- Zr3TiO8 (P-43m): DFT (r2SCAN) calculated band gap 3.9 eV
- Ba4SbCl5 (Immm), gap: own, wavelength: 2000, thickness: 500: DFT (r2SCAN) calculated blueshift of the optical absorption onset from the electronic band gap 0.01 eV, calculated Kane energy parameter of the lowest vertical band-to-band transition 1.20 eV, refractive index at a wavelength of 2000 nm 2.03, double refraction for 2000 nm light 0.068
- RaAl(BO3)F2 (P-62c): hybrid DFT (HSE06) calculated direct band gap 7.86 eV
- scandium monotelluride (ScTe) (Fm-3m): DFT (r2SCAN) cell volume per atom 25 Å³/atom [lab value: ScTe (P63/mmc): volume = 24.71 Å³/atom (293 K, diffraction)]
- CaGeTe2 (Pm): AMSET without the carriers' screening of phonons (r2SCAN's bands fitted to HSE06's, with spin-orbit coupling) electron mobility at 300 K (AMSET) 115 cm² V⁻¹ s⁻¹, AMSET power factor at 300 K and optimal electron doping 7.4 μW/(cm K²), AMSET thermopower at n = 10¹⁹ cm⁻³ and T = 300 K -192 uV/K, peak n-type ZT at 300 K with an assumed lattice thermal conductivity 0.15, second-best-axis μn at 300 K computed with AMSET 74 cm² V⁻¹ s⁻¹, polar optical phonon scattering rate of electrons in the pure crystal at 300 K 50.1 per ps
- Cd3BeTe4 (P-43m): hybrid DFT (HSE06) calculated direct band gap 2.03 eV, calculated energy gap including spin-orbit interaction 1.73 eV, mass per unit volume 5.61 g cm⁻³, energy above the convex hull of competing phases 37 meV/atom
- YAlN2 (Pna21): r2SCAN with independent particles and HSE06's gap Abbe's number 22.7, polarization anisotropy of the absorption onset 0.13 eV, independent-particle electronic dielectric constant 5.06, maximum theoretical power conversion efficiency (PCE) of a solar absorber layer 500 nm thick 0.1 %, absorption coefficient at 589 nm 0.00 per μm
- Ti3Ni4Al2 (P-3m1): phonons alone in r2SCAN, at 300 K mean free path of conduction electrons at 300 K with the r2SCAN meta-GGA 1.9 nm
- AgCuHgSiS4 (Pc), temperature: 300: Boltzmann equation in the hybrid HSE06 average κL at 300 K (HSE06, BTE) 0.93 W m⁻¹ K⁻¹, lowest directional lattice thermal conductivity at 300 K from the Boltzmann transport equation with HSE06 0.81 W m⁻¹ K⁻¹, κL,max/κL,min at 300 K (HSE06, BTE) 1.33, phonon ⟨Γ/ω⟩ at 300 K (HSE06, BTE) 5.43 %, proportion of lattice thermal conductivity due to interband phonon tunnelling at 300 K (Boltzmann transport, HSE06) 15.41 %
- Tc5Si3 (I4/mcm), (321) surface: DFT (r2SCAN) specific surface energy 2.4 J/m^2
- Sr4SbI5 (C2/m): AMSET without the carriers' screening of phonons (r2SCAN's bands fitted to HSE06's, with spin-orbit coupling) hole mobility at 600 K (AMSET) 2 cm² V⁻¹ s⁻¹, p-type PF_max (AMSET, 600 K) 1.8 μW/(cm K²), S (AMSET, p = 10¹⁹ cm⁻³, T = 600 K) 410 uV/K, ZT_max (p-type, T = 600 K, κph assumed) 0.10, AMSET hole mobility along the second-best axis at 600 K 1 cm² V⁻¹ s⁻¹, polar optical phonon scattering rate of holes in the pure crystal at 600 K 707.2 per ps
- Rb6AlSb3 (P21/m): hybrid DFT (HSE06) calculated direct band gap 0.95 eV
- SrAg8Al4 (I4/mmm): DFT (r2SCAN) signed spin polarisation of the current (majority +, minority −) 0.00 %, minimum plasma frequency over all directions 4.49 eV, largest principal plasma frequency 5.29 eV, ρλ product 17.3 10⁻¹⁶ Ω m², ρλ figure of merit along the optimum axis 14.0 10⁻¹⁶ Ω m², (ρλ)_max (worst axis) 19.7 10⁻¹⁶ Ω m²
- SrAg2Si2 (I4/mmm): DFT (r2SCAN) E_form -0.3 eV per atom
- AgInSnSe4 (I-4): r2SCAN+rVV10 phonon thermal conductivity κph in the direction where it is highest, from the Boltzmann equation with r2SCAN at 300 K 2.03 W m⁻¹ K⁻¹
- Sb3Te2 (P-3m1): DFT (r2SCAN) signed spin polarisation of the current (majority +, minority −) 0.00 %, minimum plasma frequency over all directions 0.40 eV, largest principal plasma frequency 0.66 eV, ρλ product 606.2 10⁻¹⁶ Ω m², ρλ figure of merit along the optimum axis 483.2 10⁻¹⁶ Ω m², rms Fermi velocity 3.72 10⁵ m/s
- La2SbS5 (Pbam): hybrid DFT (HSE06) cell volume per atom 23 Å³/atom
- RhBiSb (P21/c): DFT (r2SCAN) plasmonic figure of merit −ε′/ε″ at 1550 nm 0.00, reflectivity R(λ = 1550 nm) 57 %, reflectivity difference ΔR between polarisations at λ = 1550 nm 6 points
- CuGa3As2Te2 (P-4m2): hybrid DFT (HSE06) calculated direct band gap 0.92 eV
- Y5Cu2Bi (I4/mcm): DFT (r2SCAN) cell volume per atom 26 Å³/atom
- K2WO4 (C2/m): r2SCAN+rVV10 mass per unit volume 4.36 g cm⁻³, energy above the convex hull of competing phases -86 meV/atom, cohesive energy of the solid 5.46 eV per atom [lab value: density = 4.208 g/cm³ (monoclinic)]
- AlWO4 (C2/m): r2SCAN+U mass per unit volume 7.67 g cm⁻³, energy above the convex hull of competing phases -18 meV/atom [lab value: density = 7.69 g/cm³ (single crystal)]
- Sr2NiNbO6 (I4/m): DFT (r2SCAN) (remark: the magnetic order is undecided) net magnetization 0.1 Bohr magnetons per atom
- Sc3IrO6 (R-3): DFT (r2SCAN) E_form -3.0 eV per atom